We ran AK13 on Al6N2PAs3 (P3m1) (remark: doubtful: the gap is so narrow that the bands may be inverted) and found that its hole effective mass (harmonic mean over directions) is 0.420 m_e.

When tetragonal zircon BiVO4 is calculated with HSE06, the length of lattice vector a is 7.311 Å, the c-axis length is 6.419 Å, the theoretical density is 6.270 g/cm³ and the ⟨d_NN⟩ is 1.820 Å. In experiments on it, a = 7.305, c = 6.463 Å (300 K, synchrotron powder XRD) and the density is 6.25 g/cm³ (dreyerite, X-ray).

When the calcium aluminum telluride CaAl2Te4 (I422) is calculated with r2SCAN, the elastic stiffness constant C13 is 15.35 GPa, the elastic stiffness constant C33 is 83.07 GPa, the elastic stiffness constant C44 is 19.59 GPa and the polycrystalline Poisson's ratio ν (Hill average) is 0.307.

We ran optB88-vdW on CrSn2 (I4/mmm) and found that its incompressibility is 98 GPa.

We ran SG4 on the cesium rubidium arsenide CsRb2As (Fm-3m) and found that its elastic stiffness constant C44 is 10.56 GPa, its polycrystalline Poisson's ratio ν (Hill average) is 0.280, its longitudinal sound velocity v_l (polycrystalline) is 2.332 km s⁻¹, its transverse elastic wave velocity in the polycrystal is 1.290 km s⁻¹ and its Debye temperature (elastic) is 126.9 K.

When TlAlPAs (P-4m2) is calculated with r2SCAN+D3(BJ), the atomic volume is 24.6 Å3/atom.

When Ti3FeAl4 (P4/mmm) (on the lattice of Mn3FeAl4) is calculated with PET-OMat-S (machine-learned potential) (remark: doubtful: it relaxed to a cell whose proportions differ from the given one's by over 8%), the frequency of the lowest Γ-point optical mode (negative values denote imaginary frequencies) is 134.9 cm^-1.

When KRbAgRhF6 (F-43m) is calculated with r2SCAN (remark: doubtful: the cell and its end members may not have kept one structure), the excess enthalpy over a mechanical mixture of Fm-3m Rb2AgRhF6 and Fm-3m K2AgRhF6 is 0.581 meV per atom.